With PBE, we obtain for Cr2O(PO4) (I4_1/amd) a mean atomic volume of 11.3 A^3/atom.

Calculations on NaRh2GaP (I4mm) with r2SCAN+rVV10 yield a mean atomic volume of 16.3 A^3/atom.

With PBE, we obtain for LiFe2F6 (P42/mnm) a mean atomic volume of 11.5 A^3/atom. In the lab, LiFe2F6 (P42nm) shows a volume of 11.34 Å³/atom (diffraction).

Calculations on Cu2GaAlTe4 (I-4) with r2SCAN yield a mean atomic volume of 27.4 A^3/atom.

With r2SCAN+D4, we obtain for PCl17 (R3) a mean atomic volume of 27.4 A^3/atom.

Calculations on Ca2Pd2Cd (Immm) with r2SCAN yield a mean atomic volume of 22.6 A^3/atom.

With r2SCAN, we obtain for Zr8Ti (Pmma) a mean atomic volume of 22.5 A^3/atom.

Calculations on CsCu2Sb (I4_1/amd) with HSEsol yield a mean atomic volume of 33.0 A^3/atom.

Calculations on D022-ScAl3 with r2SCAN yield a mean atomic volume of 17.6 A^3/atom.

Calculations on Ba4BeHgAs4 (C2/m) with r2SCAN+rVV10 yield a mean atomic volume of 34.3 A^3/atom.

With r2SCAN+U, we obtain for V2O4·H2O (Fmm2) a mean atomic volume of 12.0 A^3/atom.

Calculations on RhO(OH) (P2_12_12_1) with r2SCAN+rVV10 yield a mean atomic volume of 8.1 A^3/atom.